Q: What does HSE06@PBE give for a 2D form of SnSb2S2Te2 (strained +2% along both in-plane axes)?
A: The theoretical electronic band gap is 0.47 eV.

Q: What does DFT (PBEsol) give for a 2D form of Ti3S5Se?
A: The average in-plane Young's modulus Y2D is 73.38 N/m.

Task: estimate the PBE+D3(BJ) result for wurtzite BN (ε_biax = +1.6% in the (10-10) plane).
Answer: theoretical electronic band gap 5.21 eV
Measurements on unstrained BN (phase not stated) find a band gap of 6.0 eV.

Q: What does WC give for Al4P3As (Pm) (remark: doubtful)?
A: The electron effective mass is 0.32 m0.

Task: estimate the DFT (PBEsol) result for Zn5S4Se (I-4m2) (under biaxial strain of +2.4% in the (001) plane, other dimensions fixed).
Answer: theoretical electronic band gap 1.65 eV

Q: What does r²SCAN+rVV10 give for Sn2SSe (P4/nmm)?
A: The theoretical Eg (direct) is 0.775 eV.

Task: estimate the SevenNet-0 (machine-learned potential) result for a 2D form of CrAsSe4 (strained -1.5% along both in-plane axes).
Answer: strain energy 2.534 meV atom⁻¹ and average in-plane stress σ2D (+ tensile, − compressive) -0.708 N/m

Q: What does DFT (PBE) give for chromium gallium oxide (CrGaO3) (R32) (ε_biax = +2.25% in the (0001) plane) (remark: doubtful)?
A: The hole eff. mass (directional harmonic avg.) is 3.525 m0.

Q: What does DFT (r2SCAN) give for Cu4ICl3 (P-43m) (ε_biax = -3% in the (111) plane)?
A: The hole eff. mass (directional harmonic avg.) is 0.847 m0, the strain energy is 8.563 meV atom⁻¹ and the average in-plane stress (tensile positive) is -1.946 GPa.

Task: estimate the DFT-LDA result for 3R-TaS2.
Answer: volume 18.0 Å³ per atom
Experiment gives TaS2 (Fmm2) a volume of 35.06 Å³/atom (diffraction).

Task: estimate the MACE-MPA-0 (machine-learned potential) result for hafnium niobium carbide (HfNbC2) (P4/mmm).
Answer: K0 301 GPa

Q: What does DFT (PBE) give for cubic perovskite BaZrO3 (ε_biax = +1.6% in the (110) plane)?
A: The strain energy is 6.529 meV atom⁻¹ and the average in-plane stress (tensile positive) is 4.460 GPa.

Task: estimate the DFT (PBEsol) result for lithium hafnium oxide (Li8HfO6) (R-3) (under biaxial strain of +1.6% in the (0001) plane, other dimensions fixed).
Answer: mean nearest-neighbor separation 1.951 Å, min. O–1NN distance 1.906 Å and longest O–X distance (X = first-shell neighbor) 2.440 Å

Task: estimate the PBEsol+D3(BJ) result for SiO2 (P6222).
Answer: heat of formation -2.88 eV/atom
In the lab, SiO2 (phase not stated) shows a formation enthalpy of -910.9 kJ/mol (298 K).

Task: estimate the SCAN result for indium gallium aluminum nitride (In2GaAlN4) (P3m1) (ε_biax = +1.5% in the (11-20) plane).
Answer: volume 13.4 Å³ per atom

Q: What does HSE06@PBE give for yttrium indium nitride (YInN2) (P4/nmm)?
A: The theoretical electronic band gap is 1.70 eV.

Q: What does HSE03 give for PbGe3O8 (Cmmm)?
A: The theoretical electronic band gap is 1.43 eV.

Q: What does DFT-LDA give for the Ti-Rh compound Ti3Rh5 (Pbam) (under +1.12% shear between [100] and [001])?
A: The N(E) within ~0.4 eV of EF is 0.523 states/eV per atom.

Q: What does PET-MAD-S 1.6 (machine-learned potential) give for the Nb-W-Mo compound NbW2Mo2 (Fmmm) (ε_biax = +1% in the (100) plane)?
A: The strain energy is 3.358 meV atom⁻¹ and the average in-plane stress (tensile positive) is 3.307 GPa.

Task: estimate the DFT (PBEsol) result for La4Y2O9 (C2/m) (-1.5% biaxial strain in the (001) plane).
Answer: volume 14.7 Å³ per atom

Task: estimate the LAK result for Cs2AgSbBr6 double perovskite (Fm-3m).
Answer: heat of formation -1.41 eV/atom

Q: What does PET-OMAD-S (machine-learned potential) give for Ga4Al4NP7 (Cm) (under +3.6% shear between [001] and [010])?
A: The strain energy is 3.550 meV atom⁻¹ and the shear stress τ is 1.686 GPa.

Q: What does DFT (PBEsol) give for Ge6O (P-31m) (at 5 GPa)?
A: The volume is 16.1 Å³ per atom.

Q: What does DFT-LDA give for lead iron cobalt oxide (Pb2FeCoO6) (Fm-3m)?
A: The volume is 10.6 Å³ per atom.

Task: estimate the DFT (PBEsol) result for tungsten chromium oxide (WCrO6) (P4/mmm).
Answer: K0 236 GPa

Q: What does DFT (PBE) give for lead hafnium niobium oxide (Pb2HfNbO6) (P4/mmm)?
A: The K0 is 170 GPa.

Q: What does DFT-LDA give for MnAlF5 (Immm)?
A: The volume is 11.7 Å³ per atom.
As measured, MnAlF5 (Cmcm) has a volume of 12.03 Å³/atom (diffraction).

Task: estimate the PBE+D3(BJ) result for magnesium zinc selenide (Mg3Zn2Se5) (Immm) (remark: doubtful).
Answer: electron effective mass 0.23 m0

Q: What does DFT (PBE) give for skutterudite LaRu4As12?
A: The K0 is 123 GPa.

Q: What does DFT-LDA give for Mo (Fm-3m)?
A: The volume is 15.3 Å³ per atom.
Measurements on Mo (Im-3m) find a volume of 15.58 Å³/atom (diffraction).

Q: What does DFT (r2SCAN) give for Ag2CO3 (P21/m) (remark: without LO-TO splitting)?
A: The maximum zone-center phonon frequency (no LO-TO splitting) is 1515 cm⁻¹.

Q: What does DFT (r2SCAN) give for mu-Nb7Co6?
A: The N(E) within ~0.4 eV of EF is 1.026 states/eV per atom.